compound, symmetry, case, theory, result, expt.
TiV2Cr, "P4/mmm, tetragonal", -, DFT (r2SCAN), lattice constant a 2.943 Å; lattice constant c 6.310 Å; density 6.129 g/cm³; mean distance to the nearest neighbour 2.557 Å, -
Ag2FeSnS4, "Fmm2, orthorhombic", -, DFT-PBEsol, lattice constant a 7.753 Å; lattice constant b 7.762 Å; lattice constant c 11.60 Å; density 4.935 g/cm³; mean distance to the nearest neighbour 2.334 Å; shortest distance from Sn to its first shell of neighbours 2.483 Å, "Ag2FeSnS4 (hocartite, tetragonal, I-42m): density = 4.77 g/cm³"
AgInAt4, "I-4, tetragonal", under biaxial strain of -0.8% in the (001) plane, DFT (r2SCAN), lattice constant a 6.620 Å; lattice constant c 12.56 Å; density 6.411 g/cm³; mean distance to the nearest neighbour 2.863 Å; shortest distance from In to its first shell of neighbours 2.850 Å; longest distance from In to its first shell of neighbours 2.850 Å, -
CrHfAs2, "P-3m1, trigonal", under biaxial strain of -2% in the (0001) plane, DFT (r2SCAN), lattice constant a 3.634 Å; lattice constant c 6.310 Å; density 8.752 g/cm³; mean distance to the nearest neighbour 2.587 Å; shortest distance from Cr to its first shell of neighbours 2.548 Å; longest distance from Cr to its first shell of neighbours 2.548 Å, -
Ti3In, "I4/mmm, tetragonal", uniaxially strained by -1% along [001], DFT (r2SCAN), lattice constant a 4.064 Å; lattice constant c 8.683 Å; density 5.984 g/cm³; mean distance to the nearest neighbour 2.874 Å; shortest distance from Ti to its first shell of neighbours 2.874 Å; longest distance from Ti to its first shell of neighbours 2.973 Å, -
ordered In0.5Al0.5P0.5Sb0.5, "R3m, rhombohedral", under biaxial strain of -1.2% in the (0001) plane, DFT (r2SCAN), lattice constant a 4.178 Å; lattice constant c 21.30 Å; density 4.559 g/cm³; mean distance to the nearest neighbour 2.551 Å; shortest distance from Al to its first shell of neighbours 2.497 Å; longest distance from Al to its first shell of neighbours 2.653 Å, -
ordered Sc0.8In0.2N, "Immm, orthorhombic", -, DFT-PBEsol, lattice constant a 3.193 Å; lattice constant b 4.505 Å; lattice constant c 15.89 Å; density 5.296 g/cm³; mean distance to the nearest neighbour 2.219 Å, -
MgHg6Se5Te2, "R3m, rhombohedral", -, DFT (r2SCAN), lattice constant a 4.442 Å; lattice constant c 75.85 Å; density 7.217 g/cm³; mean distance to the nearest neighbour 2.689 Å; shortest distance from Mg to its first shell of neighbours 2.567 Å; longest distance from Mg to its first shell of neighbours 2.754 Å, -
BaIrGe, P4/nmm, -, DFT-PBEsol, lattice constant a 4.181 Å; lattice constant c 9.400 Å; density 8.129 g/cm³; mean distance to the nearest neighbour 2.745 Å; shortest distance from Ge to its first shell of neighbours 2.470 Å; longest distance from Ge to its first shell of neighbours 2.470 Å, -
AlB5P5As, "Pm, monoclinic", -, DFT (r2SCAN), lattice constant a 5.840 Å; lattice constant b 3.323 Å; lattice constant c 8.264 Å; density 3.218 g/cm³; mean distance to the nearest neighbour 2.013 Å; β of the conventional cell 90.21 °, -
AuInTe2, P1, -0.8% biaxial strain in the (001) plane, DFT (r2SCAN), lattice constant a 4.660 Å; lattice constant b 7.372 Å; lattice constant c 7.635 Å; density 7.297 g/cm³; mean distance to the nearest neighbour 2.687 Å; shortest distance from In to its first shell of neighbours 2.812 Å, -
LiSbSe2, R-3m, -, DFT-PBEsol, lattice constant a 4.005 Å; lattice constant c 19.31 Å; density 5.323 g/cm³; mean distance to the nearest neighbour 2.795 Å, -
Cd4Hg2STe5, "P3m1, trigonal", under biaxial strain of -1% in the (0001) plane, DFT (r2SCAN), lattice constant a 4.525 Å; lattice constant c 22.52 Å; density 6.324 g/cm³; mean distance to the nearest neighbour 2.756 Å; shortest distance from S to its first shell of neighbours 2.538 Å; longest distance from S to its first shell of neighbours 2.689 Å, -
ordered ScIn0.5Ga0.5O3, "P-3m1, trigonal", uniaxially strained by -3% along [0001], hybrid DFT (HSE06), lattice constant a 3.391 Å; lattice constant c 12.04 Å; density 5.130 g/cm³; mean distance to the nearest neighbour 2.050 Å; shortest distance from O to its first shell of neighbours 1.958 Å; longest distance from O to its first shell of neighbours 2.199 Å, -
MgZn3Se3Te, Amm2, +1.5% biaxial strain in the (001) plane, DFT (r2SCAN), lattice constant a 4.199 Å; lattice constant b 8.408 Å; lattice constant c 11.49 Å; density 4.788 g/cm³; mean distance to the nearest neighbour 2.496 Å; shortest distance from Mg to its first shell of neighbours 2.577 Å, -
molybdenum dinitride, "P63/mmc, hexagonal", -, DFT (r2SCAN), lattice constant a 2.915 Å; lattice constant c 7.725 Å; density 7.240 g/cm³; mean distance to the nearest neighbour 1.618 Å; shortest distance from N to its first shell of neighbours 1.381 Å; longest distance from N to its first shell of neighbours 1.381 Å, -
ordered Ga0.25Al0.75As0.5P0.25Sb0.25, "Pm, monoclinic", under biaxial strain of -1% in the (001) plane, hybrid DFT (HSE06), lattice constant a 6.977 Å; lattice constant b 4.025 Å; lattice constant c 7.078 Å; density 4.010 g/cm³; mean distance to the nearest neighbour 2.440 Å; shortest distance from As to its first shell of neighbours 2.440 Å, -
MgCuAl, "Imma, orthorhombic", under 20 GPa pressure, DFT (r2SCAN), lattice constant a 4.854 Å; lattice constant b 4.931 Å; lattice constant c 6.664 Å; density 4.782 g/cm³; mean distance to the nearest neighbour 2.516 Å; shortest distance from Al to its first shell of neighbours 2.402 Å, -
Ta5W, "C2/m, monoclinic", -, DFT (r2SCAN), lattice constant a 10.40 Å; lattice constant b 3.259 Å; lattice constant c 6.588 Å; density 17.07 g/cm³; mean distance to the nearest neighbour 2.800 Å; β of the conventional cell 108.5 °, -
K2CaSn2S4, C2/m, -, DFT-PBEsol, lattice constant a 16.15 Å; lattice constant b 4.031 Å; lattice constant c 10.27 Å; density 2.979 g/cm³; mean distance to the nearest neighbour 2.695 Å; β of the conventional cell 126.2 °, -
GaBP2, P-4m2, -, DFT-PBEsol, lattice constant a 3.472 Å; lattice constant c 5.132 Å; density 3.824 g/cm³; mean distance to the nearest neighbour 2.103 Å; shortest distance from P to its first shell of neighbours 2.041 Å; longest distance from P to its first shell of neighbours 2.290 Å, -
silicon carbide, "Cmmm, orthorhombic", under 8 GPa pressure, r2SCAN+D3(BJ), lattice constant a 3.615 Å; lattice constant b 9.565 Å; lattice constant c 3.099 Å; density 2.486 g/cm³; mean distance to the nearest neighbour 1.603 Å; shortest distance from C to its first shell of neighbours 1.364 Å, SiC (phase not stated) at ambient pressure: density = 3.21 g/cm³ (pore-free)
orthorhombic SiS2, Ibam, -, r2SCAN+D3(BJ), lattice constant a 5.489 Å; lattice constant b 9.575 Å; lattice constant c 5.512 Å; density 2.114 g/cm³; mean distance to the nearest neighbour 2.128 Å; shortest distance from S to its first shell of neighbours 2.128 Å, "a = 5.564 Å (structure determination, on the paper's own axes), density = 2 g/cm³"
ordered Sr0.8Ca0.2Te, "I4/mmm, tetragonal", -, hybrid DFT (HSE06), lattice constant a 4.697 Å; lattice constant c 33.14 Å; density 4.672 g/cm³; mean distance to the nearest neighbour 3.279 Å, -
In4N3As, P3m1, -, DFT (r2SCAN), lattice constant a 3.691 Å; lattice constant c 12.38 Å; density 6.550 g/cm³; mean distance to the nearest neighbour 2.221 Å, -
BaAcO2I, "I4mm, tetragonal", -, DFT (r2SCAN), lattice constant a 4.360 Å; lattice constant c 14.43 Å; density 6.334 g/cm³; mean distance to the nearest neighbour 2.744 Å; mean distance from I to its 22 nearest neighbours 4.185 Å, -
Au3SF2, Immm, +1.6% uniaxial strain along [100], r2SCAN+D3(BJ), lattice constant a 3.592 Å; lattice constant b 4.681 Å; lattice constant c 11.91 Å; density 10.96 g/cm³; mean distance to the nearest neighbour 2.270 Å; shortest distance from S to its first shell of neighbours 2.340 Å, -
ordered Sn0.5Ge0.125Si0.375, "R3m, rhombohedral", -, DFT (r2SCAN), lattice constant a 4.247 Å; lattice constant c 42.32 Å; density 4.761 g/cm³; mean distance to the nearest neighbour 2.562 Å; shortest distance from Sn to its first shell of neighbours 2.599 Å; longest distance from Sn to its first shell of neighbours 2.789 Å, -
Cu2GeTe3, Imm2, -2% biaxial strain in the (010) plane, DFT (r2SCAN), lattice constant a 4.202 Å; lattice constant b 12.84 Å; lattice constant c 5.813 Å; density 6.170 g/cm³; mean distance to the nearest neighbour 2.542 Å; shortest distance from Cu to its first shell of neighbours 2.525 Å, "Cu2GeTe3 (Imm2): a = 4.212 Å (X-ray powder diffraction, on the paper's own axes); unstrained Cu2GeTe3 (phase not stated): density = 6.13 g/cm³ (300 K)"
Sc3AlN4, I4/mmm, -0.5% biaxial strain in the (001) plane, hybrid DFT (HSE06), lattice constant a 4.406 Å; lattice constant c 8.752 Å; density 4.258 g/cm³; mean distance to the nearest neighbour 2.154 Å; shortest distance from Sc to its first shell of neighbours 2.188 Å; longest distance from Sc to its first shell of neighbours 2.282 Å, -
MgRh5, "P-62m, hexagonal", -, DFT (r2SCAN), lattice constant a 4.718 Å; lattice constant c 4.381 Å; density 10.60 g/cm³; mean distance to the nearest neighbour 2.691 Å; shortest distance from Rh to its first shell of neighbours 2.684 Å; longest distance from Rh to its first shell of neighbours 2.798 Å, -
Ga2BN2P, "Imm2, orthorhombic", uniaxially strained by -1% along [001], DFT (r2SCAN), lattice constant a 3.216 Å; lattice constant b 9.346 Å; lattice constant c 4.626 Å; density 4.998 g/cm³; mean distance to the nearest neighbour 1.789 Å; shortest distance from P to its first shell of neighbours 1.985 Å, -